formula  symmetry  method  mean atomic volume [A^3/atom]  measured
Rb3Au3Zn4  P-3m1  LDA  27.8  -
Tl₂Si₂O₅  Fm3̄m, #225  r2SCAN  20.8  -
yttrium tantalum nitride (YTaN₂)  P6₃/mmc, #194  r2SCAN  12.1  -
PbBi4Ta2O11Te  P21  r2SCAN  16.0  -
sulvanite Cu₃VS₄  P4̄3m, #215  r2SCAN+rVV10  19.0  volume = 19.59 Å³/atom (diffraction)
intermetallic FeNi  I4₁/amd, #141  r2SCAN  11.2  FeNi (P4/mmm): volume = 11.49 Å³/atom (diffraction)
magnesium gold oxide (MgAu₂O₄)  C222₁, #20  r2SCAN  12.4  -
SrW2O6  P1  r2SCAN+U  13.2  -